Computed values

r2SCAN gives the (100) surface of TiBi2 (Fddd) (5.7 Å film) a work function of 4.36 eV. rVV10 gives a two-dimensional (2D) nanosheet of 4Ha-tantalum diselenide (number of layers: 2) a work function of 5.54 eV. In experiments on TaSe2 (P63/mmc), the work function is 5.5 eV (film, 4 layers, in-situ ultraviolet photoemission). r2SCAN+rVV10 predicts that a (001)-oriented surface of Ru5Ir6Co (Immm, orthorhombic) (thickness t = 5.7 Å) (remark: doubtful) has a work function of 5.21 eV. HISS+SOC gives a (010)-oriented surface of Y2ScZr3N6 (C2/m, monoclinic) (thickness t = 9.8 Å) a work function of 2.70 eV. MS-PBEl predicts that a (100)-oriented surface of Y3Pd2 (P4/mbm, tetragonal) (thickness t = 15.4 Å) has a work function of 3.21 eV. r2SCAN gives a (0001)-oriented surface of Pd2CuSn4 (R-3m, rhombohedral) (thickness t = 9.0 Å) a work function of 4.20 eV. r2SCAN gives a (100)-oriented surface of LaNbPO (P4/nmm, tetragonal) (thickness t = 8.0 Å) a work function of 3.46 eV. HSE06 predicts that a (110)-oriented surface of Nb3Ir4Zn (P4/mmm, tetragonal) (thickness t = 8.1 Å) has a work function of 4.59 eV. r2SCAN gives the (10-10) surface of V3Mo2Cr4 (P-3m1) (14.4 Å film) a work function of 3.99 eV. HSE06 gives a (101)-oriented surface of SrRh2Sn2 (I4/mmm, tetragonal) (thickness t = 12.3 Å) a work function of 4.16 eV. LDA gives a two-dimensional (2D) nanosheet of Sn3CuO4 (remark: doubtful) a work function of 4.93 eV. HSE06 predicts that a (100)-oriented surface of Pd4Au4Ag (I4/mmm, tetragonal) (thickness t = 4.2 Å) has a work function of 5.09 eV. WC gives a (100)-oriented surface of SrNiGe2 (Cmmm, orthorhombic) (thickness t = 4.1 Å) (remark: doubtful: the cells may differ in a second way, such as a distortion that only some of them made, so their differences needn't come from the stated change) a work function of 2.93 eV. vdW-DF2 predicts that a (100) film of Ca2AgIn (about 10 Å thick ({110} on the underlying cubic axes), with La for the outermost Ca) has a work function of 3.35 eV. r2SCAN predicts that a (010)-oriented surface of TiPdSi (Pnma, orthorhombic) (thickness t = 7.5 Å) has a work function of 4.46 eV. r2SCAN gives a (100)-oriented surface of Fe4Pd4Ni (I4/mmm, tetragonal) (thickness t = 8.0 Å) a work function of 4.29 eV. PBEsol predicts that a (100)-oriented surface of U2Ni2In (P4/mbm, tetragonal) (thickness t = 7.4 Å) has a work function of 3.21 eV. PBEsol predicts that a (100)-oriented surface of CeRh2B2C (I4/mmm, tetragonal) (thickness t = 3.8 Å) has a work function of 4.16 eV. HSE06 predicts that a (001)-oriented surface of Hf2TiNi2 (Immm, orthorhombic) (thickness t = 8.4 Å) has a work function of 3.35 eV. r2SCAN predicts that a (110)-oriented surface of Zr2CoNiSb2 (I-42d, tetragonal) (thickness t = 8.5 Å) has a work function of 4.11 eV. PBEsol predicts that a (110)-oriented surface of RhPdZnGa (P4mm, tetragonal) (thickness t = 10.7 Å) has a work function of 4.93 eV. HISS predicts that the (010) surface of MgPtPd4 (Cmmm) (17.4 Å film) has a work function of 4.90 eV. MS-B86bl gives a (11-20)-oriented surface of Rb4PtAs2 (R-3m, rhombohedral) (thickness t = 11.6 Å) a work function of 1.83 eV. PBEsol gives a (001)-oriented surface of Ti2BN (Cmcm, orthorhombic) (thickness t = 9.0 Å) a work function of 3.45 eV.